Simulation summary

| compound | space group | system | functional | atomic volume [A^3/atom] | observed |
|---|---|---|---|---|---|
| Sr3CuAg2As3 | R32 | at 6 GPa | r2SCAN | 22.3 | - |
| rhombohedral ordered MgSe0.5Te0.5 | R3m | - | HSE12 | 29.6 | - |
| NbGa3 | I4/mmm | - | HSEsol | 15.3 | volume = 15.65 Å³/atom (293 K, diffraction) |
| antifluorite dirubidium oxide | - | - | WC | 25.0 | volume = 25.52 Å³/atom (diffraction) |
| BiNbO4 | Cmc21 | +2% biaxial strain in the (001) plane | r2SCAN | 14.3 | unstrained BiNbO4 (P-1): volume = 13.55 Å³/atom (diffraction) |
| monoclinic ZrSe3 (zirconium triselenide) | P2_1/m | -1% strain applied along the [010] axis | GFN1-xTB (tight binding) | 21.9 | unstrained ZrSe3 (P21/m): volume = 23.74 Å³/atom (diffraction) |
| SrSnS2 | Pmc21 | - | rev-vdW-DF2 | 27.0 | - |
| PbSi2CGe2 | P3m1 | - | r²SCAN+rVV10 | 20.2 | - |
| cubic intermetallic V2MoRu | Fm-3m | - | LDA | 13.2 | - |
| monoclinic intermetallic Co2NiAl3 | C2/m | under biaxial strain of -4.5% in the (001) plane | LDA | 10.9 | - |
| TiMoNiAu | P4mm | - | optB88-vdW | 15.1 | - |
| trigonal Al6N5P | P31m | - | r2SCAN | 11.7 | - |